When LaSc2LuO6 [#155] is calculated with PBE, the volume is 13.0 Å³/atom.

We ran LDA on a sheet of ReSeTe and found that its density of states within about 0.2 eV of the Fermi level is 0.806 states/eV per atom.

We ran PBEsol on Ta3NbSe16I2 [#22] (+2% uniaxial strain along [001]) and found that its energy relative to the unstrained cell is 1.205 meV/atom and its uniaxial stress, positive in tension is 0.776 GPa.

We ran SevenNet-l3i5 (machine-learned potential) on body-centered tetragonal ZnO (+2% uniaxial strain along [001], other dimensions held) and found that its energy relative to the unstrained cell is 3.311 meV/atom and its uniaxial stress, positive in tension is 4.051 GPa.

We ran HSEsol on La2BiScO6 [P4/mmm] and found that its calculated band gap is 0.00 eV.

We ran r2SCAN on In5GaP5Sb [P3m1] and found that its calculated band gap is 0.00 eV.

We ran PBE on Bi2RuFeO6 [R3] (+1.6% biaxial strain in the (0001) plane, other dimensions held) and found that its net magnetic moment is 0.38 μB/atom.

We ran PET-OMAD-S (machine-learned potential) on WMo2 [P-3m1] (-2.4% uniaxial strain along [0001]) and found that its volume is 15.3 Å³/atom.

We ran r2SCAN0 on MnCoCl2Br2 [#12] (remark: not the ground state) and found that its calculated band gap is 4.46 eV.

We ran r2SCAN on Li6SbBi [P-6m2] (remark: doubtful: it includes the strain energy of another functional's geometry) and found that its formation energy is -0.69 eV/atom.

We ran HSE06 on Ge4SSeTe2 [#6] (-0.5% biaxial strain in the (010) plane) and found that its calculated band gap is 0.31 eV.

We ran TPSS on ZrVWC2 [#160] (+2.4% biaxial strain in the (0001) plane, other dimensions held) and found that its density of states within about 0.2 eV of the Fermi level is 0.325 states/eV per atom.

We ran PBE+U on NaBe3MnF9 [#188] and found that its formation energy is -3.37 eV/atom.

When Cu2InGaO4 [#164] is calculated with PW91, the calculated band gap is 0.32 eV.

We ran PBE on L12 Pd3Au (+1% biaxial strain in the (110) plane) and found that its lowest optical phonon at the zone centre (negative if imaginary) is 112.7 cm⁻¹.

We ran PBEsol on B3P2As [I-4m2] (-0.5% uniaxial strain along [100]) (remark: without LO-TO splitting) and found that its highest zone-center phonon frequency is 785 cm-1.

We ran HSE06@PBE on GeSi2N4 [P21/m] (-0.8% biaxial strain in the (001) plane) and found that its calculated band gap is 4.95 eV.

When SrPbRu2O6 [I-42m] (-1% biaxial strain in the (110) plane) is calculated with MACE-MPA-0 (machine-learned potential), the volume is 12.6 Å³/atom.

We ran SevenNet-l3i5 (machine-learned potential) on In4Al2N3As3 [#8] and found that its bulk modulus is 65 GPa.

We ran LAK on CuZn2ScS4 [I-42m] and found that its calculated smallest direct gap is 2.371 eV.

We ran PET-MAD-S 1.6 (machine-learned potential) on La2NP [#166] (-4.5% biaxial strain in the (0001) plane) and found that its volume is 20.9 Å³/atom.

When a 2D form of NbWSe4 is calculated with r2SCAN+rVV10, the work function is 5.53 eV.

In the lab, Ni3Fe (Pm-3m) shows a volume of 11.14 Å³/atom (diffraction). When Ni3Fe [#166] is calculated with MACE-MPA-0 (machine-learned potential), the volume is 11.2 Å³/atom.

We ran PET-OMat-S (machine-learned potential) on RuVNi2Si8 [#123] (remark: without LO-TO splitting) and found that its highest zone-center phonon frequency is 424 cm-1.

When unstrained YB2 (P6/mmm) is measured, the volume is 11.98 Å³/atom (diffraction). When AlB2-type YB2 [P6/mmm] (-1% biaxial strain in the (0001) plane) is calculated with r2SCAN, the volume is 12.0 Å³/atom.

We ran MACE-MPA-0+D3(BJ) (machine-learned potential) on Sr3O2S [P-3m1] and found that its formation energy is -2.67 eV/atom.

When TiMo2NbS8 [#156] is calculated with PBE+D3(BJ), the density of states within about 0.4 eV of the Fermi level is 0.301 states/eV per atom.

We ran PBE on SrCaHf2O6 [#123] (on the lattice of SrCaTi2O6) and found that its mean distance to the nearest neighbour is 2.117 Å and its mean distance from the Hf site to its 6 nearest neighbours is 1.957 Å.

In the lab, CdS (sphalerite, F-43m) at ambient pressure shows a band gap of 2.42 eV (298 K). We ran HSE06@PBE on zinc-blende CdS [F-43m] (at 8 GPa) and found that its calculated smallest direct gap is 2.274 eV.

We ran PBEsol on HfMoN2 [#164] and found that its volume is 10.7 Å³/atom.

When CsSbSe2 [#13] is calculated with PET-MAD-S 1.6 (machine-learned potential), the shear modulus (Hill average) is 3.99 GPa, the Young's modulus (Hill average) is 10.75 GPa, the Poisson's ratio (Hill average) is 0.347, the longitudinal speed of sound in a polycrystal is 1.996 km/s, the transverse speed of sound in a polycrystal is 0.965 km/s and the elastic Debye temperature is 94.44 K.

We ran PBEsol on In3GaSb4 [#156] (+4.5% biaxial strain in the (0001) plane) and found that its strain normal to the (0001) plane is -2.116 %.